First-principles data

Ag2BaP2 (I4/mmm)
functional: AM05
calculated band gap: 0.00 eV

B8 baria
functional: PET-OMat-S (machine-learned potential)
remark: without LO-TO splitting
top optical phonon: 410 cm⁻¹
lab value: BaO (Fm-3m): highest zone-centre phonon 146 cm⁻¹ (infrared TO mode)

AuInSb2 (Cmmm)
functional: PET-MAD-S 1.6 (machine-learned potential)
volume: 26.5 Å³ per atom

ScYO2S (P4mm)
functional: SevenNet-l3i5+D3(BJ) (machine-learned potential)
shear modulus (Hill average): 32.61 GPa
Young's modulus (Hill average): 88.48 GPa
elastic constant C11: 191.6 GPa
elastic constant C12: 72.12 GPa
elastic constant C13: 67.23 GPa
elastic constant C33: 141.0 GPa

Ni2CuPt3Nb6 (C2/m)
functional: r2SCAN
energy of formation: -0.40 eV per atom

In3Al2P3Sb2 (R3m)
functional: HSE06
calculated smallest direct gap: 0.190 eV

LaNi4Ge (Cmmm)
functional: HSE12s+SOC
density of states within about 0.2 eV of the Fermi level: 0.446 states/eV per atom

Al5P3Se3 (Pmm2)
functional: optB88-vdW
mean electron mass: 0.39 electron masses

CdCsP (P63/mmc)
functional: r2SCAN50
calculated band gap: 3.15 eV

SnSi3Ge6 (Cm), at 4 GPa
functional: PET-OMat-S (machine-learned potential)
remark: without LO-TO splitting
top optical phonon: 408 cm⁻¹

ZnPd2Cu (Fm-3m), +1.6% biaxial strain in the (110) plane, other dimensions held
functional: HSE03
remark: without LO-TO splitting
top optical phonon: 197 cm⁻¹

HfS2 (hafnium(IV) sulfide) (I4/m), same cell size and shape as TiS2
functional: HISS
calculated smallest direct gap: 1.788 eV

Fr3OBr (P63/mmc)
functional: r2SCAN
highest zone-centre vibration of the computed cell: 308.3 cm⁻¹

Sn2RuMgO6 (C2/m)
functional: PBEsol
calculated band gap: 0.00 eV

MoVTi2N2 (Imm2), uniaxial strain ε = -3% along [001]
functional: r2SCAN
lattice constant a: 4.060 Å
lattice constant b: 4.278 Å
lattice constant c: 8.094 Å
density: 6.394 g/cm³
mean distance to the nearest neighbour: 1.982 Å
shortest distance from Ti to its first shell of neighbours: 1.995 Å

PdSe2Br6 (P-1)
functional: r2SCAN+D3(BJ)
remark: without LO-TO splitting
top optical phonon: 278 cm⁻¹

Sn4Cu2In (R-3m), +2% (11-20) biaxial strain, out-of-plane dimension fixed
functional: PET-OMAD-S (machine-learned potential)
energy relative to the unstrained cell: 6.373 meV/atom
mean in-plane stress, positive in tension: 2.157 GPa

Au4Pd2La (I4/mmm), same cell size and shape as SrPd2Au4
functional: PBEsol
resistivity at 300 K: 13.1 μΩ cm

vacancy-ordered double perovskite cesium hexachlorotellurate(IV)
functional: r2SCAN
remark: without LO-TO splitting
top optical phonon: 282 cm⁻¹
lab value: highest zone-centre phonon 289 cm⁻¹ (single crystal, Raman)

Ga2Si2O7 (Fd-3m)
functional: PBEsol
mean electron mass: 0.27 electron masses

ZrGa2Al3 (P-4m2)
functional: LDA
volume: 17.4 Å³ per atom

Pb4CaSe3S2 (Cm)
functional: PBEsol
remark: doubtful
static permittivity: 73.0

CdTa2O6 (cadmium metatantalate) (C2/m)
functional: LDA
remark: doubtful: it includes the strain energy of another functional's geometry
energy of formation: -2.75 eV per atom

Zr2N2Se (P63/mmc), at 8 GPa
functional: r2SCAN
lowest optical phonon at the zone centre (negative if imaginary): 81.50 cm⁻¹

Ga7InSe6S2 (P3m1), +2% strain along the [11-20] axis, no transverse cell relaxation
functional: MACE-MPA-0+D3(BJ) (machine-learned potential)
energy relative to the unstrained cell: 2.411 meV/atom
uniaxial stress, positive in tension: 1.535 GPa

CuLa3SiSe7 (P63)
functional: vdW-DF3-opt1
volume: 24.9 Å³ per atom

Cu2VNbGe4 (P4mm)
functional: OFR2
remark: doubtful: it includes the strain energy of another functional's geometry
energy of formation: -0.19 eV per atom

Ga2Al2AsSb3 (P3m1), -1% biaxial strain in the (11-20) plane
functional: HSE06
volume: 27.3 Å³ per atom

Au2IrAg3 (P4/mmm)
functional: r2SCAN
volume: 16.7 Å³ per atom

bixbyite Al2O3 (Ia-3)
functional: SevenNet-l3i5 (machine-learned potential)
remark: without LO-TO splitting
top optical phonon: 778 cm⁻¹
lab value: Al2O3 (corundum, R-3c): highest zone-centre phonon 751 cm⁻¹ (ceramic, Raman backscattering)

Ni3RuY2 (R-3m)
functional: revTPSS
volume: 15.4 Å³ per atom

B5N3PAs (Imm2), +0.75% shear strain between [001] and [100]
functional: PBEsol
remark: without LO-TO splitting
top optical phonon: 1022 cm⁻¹